Calculated properties

We ran r2SCAN meta-GGA on Sr2TiSnO6 (I4/m, tetragonal) (under an applied pressure of 6 GPa) and found that its lattice parameter a is 5.542 Å, its cell length c is 7.970 Å, its density ρ is 5.939 g/cm3 and its mean NN distance is 2.079 Å.
When gamma-AlH3 is calculated with vdW-DF, the theoretical band gap E_g is 3.4 eV. In the lab, AlH3 (R-3c) shows an optical gap of 3.72 eV (powder, UV-vis diffuse reflectance absorption edge).
When LiBiO3 (R-3c, rhombohedral) is calculated with DFT (PBE), the theoretical smallest valence-to-conduction band gap at the same k-point is 0.875 eV. In the lab, LiBiO3 (Pccn) shows an optical gap of 1.7 eV (diffuse reflectance).
When La3Ti2N3O4 (I-4m2, tetragonal) (under uniaxial strain of +2% in the [110] direction, other dimensions fixed) is calculated with DFT (PBE), the theoretical band gap E_g is 1.0 eV.
When Co5Cu3 (Fmm2, orthorhombic) is calculated with DFT (PBE), the electronic density of states near the Fermi level (within about 0.2 eV) is 0.933 states/eV per atom, the spin polarization near the Fermi level is -66.19 % and the largest single-site spin moment (m_max) is 1.657 μB.
We ran PET-OMat-S (machine-learned potential) on Mn6FePtN2 (P4/mmm, tetragonal) (remark: without LO-TO splitting) and found that its top zone-centre optical mode is 625 1/cm.
When InGa2AlAs4 (Pm, monoclinic) is calculated with DFT-LDA, the m_h* (harmonic average over directions) is 0.059 m_e.
When CsKSe (F-43m, cubic) is calculated with PET-OMAD-S+D3(BJ) (machine-learned potential), the enthalpy of formation is -1.1 eV atom⁻¹.
When bct Sn (I4/mmm, tetragonal) (+2.4% biaxial strain parallel to (110)) is calculated with r2SCAN meta-GGA (remark: doubtful), the total energy per atom referenced to zero strain is 4.800 meV atom⁻¹.
When Zn2SnSiO6 (R3, rhombohedral) is calculated with DFT (PBE), the conduction-band effective mass is 0.26 m_e.
We ran DFT (PBE) on pyrite IrO2 (+2% biaxial strain parallel to (111)) (remark: doubtful) and found that its electronic density of states near the Fermi level (within about 0.4 eV) is 0.626 states/eV per atom.
We ran PET-OMat-S (machine-learned potential) on cotunnite SrF2 and found that its average volume per atom is 15 Å³ per atom. When SrF2 (Fm-3m) is measured, the volume is 16.26 Å³/atom (diffraction).
When NiSi2 (Fm-3m, cubic) (uniaxial [001] strain of +2.4%) is calculated with DFT (PBEsol), the softest optical mode frequency at q = 0 (negative if unstable) is 305.4 1/cm.
We ran PET-MAD-S 1.6 (machine-learned potential) on PtPdSi2 (Pmn21, orthorhombic) (uniaxial [100] strain of +1.6%) and found that its total energy per atom referenced to zero strain is 1.353 meV atom⁻¹ and its uniaxial normal stress (compression negative) is 1.813 GPa.
We ran r2SCAN+D4 on InAlN2 (P3m1) (on the lattice of GaAlN2) and found that its theoretical band gap E_g is 1.2 eV. In the lab, Al0.5In0.5N (alloy, wurtzite, P63mc) shows an optical gap of 2.56 eV (film, sputtered on sapphire, degenerate n-type 10^20-10^21 cm-3, Burstein-Moss shifted).
We ran DFT (PBEsol) on LiSbS2 (Pmmm, orthorhombic) and found that its distance from lithium to the furthest atom in its first coordination sphere is 2.404 Å.
We ran r2SCAN+D3(BJ) on AgBiSCl2 (Cmcm) and found that its theoretical band gap E_g is 1.3 eV.
We ran HSE06@PBE on a sheet of Sb and found that its E_vac − E_CBM is 3.4 eV.
When Sc2S2Se (I-4m2, tetragonal) is calculated with SevenNet-0 (machine-learned potential), the enthalpy of formation is -1.6 eV atom⁻¹.
When ZrSe2 (Fm-3m, cubic) is calculated with DFT-LDA (remark: doubtful), the electronic density of states near the Fermi level (within about 0.2 eV) is 0.540 states/eV per atom.
We ran DFT (PBE) on MgSnN2 (P3m1, trigonal) (-2% biaxial strain parallel to (0001)) and found that its total energy per atom referenced to zero strain is 9.704 meV atom⁻¹ and its half-trace of the in-plane stress tensor (compression negative) is -5.445 GPa.
When Pt3Au2CuSn6 (P-3m1, trigonal) is calculated with PET-OMat-S (machine-learned potential), the c44 is 29.68 GPa, the VRH Poisson's ratio is 0.389, the v_L (polycrystal) is 3.268 km/s, the transverse elastic wave velocity in the polycrystal is 1.396 km/s and the θ_D from elastic constants is 168.9 K.
We ran HSE06@PBE on CdHfAs2O8 (I-4m2, tetragonal) (-2.4% biaxial strain parallel to (001)) and found that its theoretical smallest valence-to-conduction band gap at the same k-point is 5.206 eV.
When V2Pd2Ag (Cmcm, orthorhombic) is calculated with DFT (PBE), the lattice parameter a is 14.09 Å, the b is 4.808 Å and the cell length c is 4.495 Å.